Computed values

Formula; Symmetry; System; measured; Functional; Remark; Result
Zn5S3Se2; I-4m2; -; -; DFT (PBEsol); -; mh* (harmonic average over directions) 0.321 m_e
RuCu2; Fm-3m; -; -; DFT (r2SCAN); -; net magnetic moment μ 0.65 μB/atom
B2 CoAl; Pm-3m; on the lattice of CoFe; unstrained CoAl (CsCl type, Pm-3m): bulk modulus 162 GPa; PET-OMat-S (machine-learned potential); -; bulk modulus B 184 GPa
ordered Bi2S1.5Te1.5; -; ultrathin sheet, +1% uniaxial strain in its plane, at right angles to a shortest lattice vector; -; DFT (PBEsol); -; "energy difference ΔE with respect to the unstrained lattice 0.382 meV per atom; uniaxial stress as force per unit width (positive for tension) 0.542 N/m"
CdCl2; Ibam; -; -; DFT (LDA); -; mh* (harmonic average over directions) 1.095 m_e
Fe8Co5Ni3; P2/m; -; -; DFT (PBEsol); -; "DOS near EF (about ±0.4 eV) 0.971 states/eV per atom; spin polarization ratio near the Fermi energy -65.74 %; largest single-site spin moment (m_max) 2.771 μ_B"
SnGeSi2S8; Imm2; -; -; DFT (PBEsol); -; formation enthalpy -0.24 eV atom⁻¹
HfNb3O8; C222; -; -; LAK; -; DOS near EF (about ±0.4 eV) 0.427 states/eV per atom
ZnSiN2; P-6m2; -; -; PBE+D3(BJ); doubtful; formation enthalpy 0.39 eV atom⁻¹
BaSr2Zr3O9; P-3m1; -; -; DFT (PBEsol); -; average volume per atom 14.3 Å³ per atom
RuSi2; Fm-3m; on the lattice of NiSi2; -; SevenNet-0 (machine-learned potential); -; lowest ω_opt(Γ) (< 0 if imaginary) 286.8 cm-1
K4As3; Cmcm; -; -; DFT (PBE); -; DOS near EF (about ±0.4 eV) 0.279 states/eV per atom
CdSn2Se2Te; C2; C2 order with 50% unlike pairs; -; WC; doubtful: it includes the strain energy of another functional's geometry; ΔE relative to the Imm2 configuration -0.872 meV per atom
ScNbO4; P-4m2; -; ScNbO4 (monoclinic wolframite-type, P2/c): band gap 4.8 eV (powder, UV-vis diffuse reflectance); hybrid DFT (HSE06); -; calculated band gap 3.32 eV
La3AlB; Pm-3m; -; -; DFT (PBE); -; "crystallographic density Dx 5.090 g/cm^3; ⟨dNN⟩ 2.866 Å; cell length a 5.293 Å; avg. NN distance at the B site (6 neighbors) 2.646 Å"
SrSnBr4; P4/nmm; at 4 GPa; -; r2SCAN+rVV10; -; mh* (harmonic average over directions) 0.826 m_e
PbZnSeTe; P3m1; -; -; hybrid DFT (HSE06); -; calculated minimum direct band gap 2.138 eV
Pb2HfTiO6; Pmm2; +1.6% biaxial strain in the (001) plane; -; DFT (PBE); -; average volume per atom 14.1 Å³ per atom
LuYCo4; F-43m; -2% uniaxial strain along [110]; -; DFT (PBE); -; "DOS near EF (about ±0.2 eV) 1.104 states/eV per atom; spin polarization ratio near the Fermi energy -65.98 %; largest single-site spin moment (m_max) 1.156 μ_B; energy difference ΔE with respect to the unstrained lattice 1.784 meV per atom; σ (uniaxial, tension positive) -1.850 GPa"
K2NiF4-type Sr2TiO4; -; at 10 GPa; Sr2TiO4 (I4/mmm) at ambient pressure: highest zone-centre phonon 578 cm⁻¹ (powder, Raman); DFT (PBEsol); without LO-TO splitting; highest-frequency Γ mode without LO–TO splitting 628 cm-1
FeNiB; Ima2; +1.2% biaxial strain in the (001) plane; -; DFT (PBE); -; "DOS near EF (about ±0.2 eV) 0.724 states/eV per atom; spin polarization ratio near the Fermi energy -47.92 %; largest single-site spin moment (m_max) 2.156 μ_B; energy difference ΔE with respect to the unstrained lattice 2.357 meV per atom; avg. in-plane stress (+ = tension) 4.003 GPa"
Al3GaSb2As2; Fmm2; -; -; DFT (PBE); -; lowest ω_opt(Γ) (< 0 if imaginary) 71.97 cm-1
MgZnSe2; Cm; -; -; GLLB-SC; -; mh* (harmonic average over directions) 0.465 m_e
nickeline (NiAs); -; -1% biaxial strain in the (0001) plane; unstrained NiAs (P63/mmc): volume 14.07 Å³/atom (diffraction); MACE-MPA-0 (machine-learned potential); -; average volume per atom 14.4 Å³ per atom